First-principles data

With r2SCAN0, we obtain for Sr₇Zr₈Sn(BO₃)₁₆ (R3̄) an energy of formation of -3.16 eV per atom. Calculations on tin(II) selenide (Pnma) with HSE06+D3 yield an energy of formation of -0.51 eV per atom. In experiments on SnSe (Pnma), the formation enthalpy is -21.5 kcal/mol (298 K). Calculations on Cr3Si-type Nb₃Si with DFT (r2SCAN) yield an energy of formation of -0.41 eV per atom. Calculations on wurtzite MgTe (P63mc) with r2SCAN+rVV10 yield an energy of formation of -1.03 eV per atom. Measurements on MgTe (P63mc) find a formation enthalpy of -208 kJ/mol (powder, tabulated experimental enthalpy). With r2SCAN+rVV10, we obtain for ZnGeSbAs (Cc) an energy of formation of -0.11 eV per atom. With DFT (r2SCAN), we obtain for Sc₂Pd₃Ga (P3̄m1) an energy of formation of -0.88 eV per atom. Calculations on Sc₃SiS₂ (P3̄m1) with DFT (r2SCAN) yield an energy of formation of -1.65 eV per atom. Calculations on Hg2CdSe2S (Cmc21) with HSE06+D3 yield an energy of formation of -0.41 eV per atom. Calculations on crednerite (CuMnO₂) with r2SCAN+U yield an energy of formation of -1.50 eV per atom. With DFT (r2SCAN), we obtain for AuHf₈Zr₇O₃₂ (P1) an energy of formation of -3.49 eV per atom. Calculations on LiAgCl₄ (C2/c) with r2SCAN+D4 yield an energy of formation of -1.00 eV per atom. Calculations on MgTi2O4 (R3m) with DFT (r2SCAN) yield an energy of formation of -3.10 eV per atom.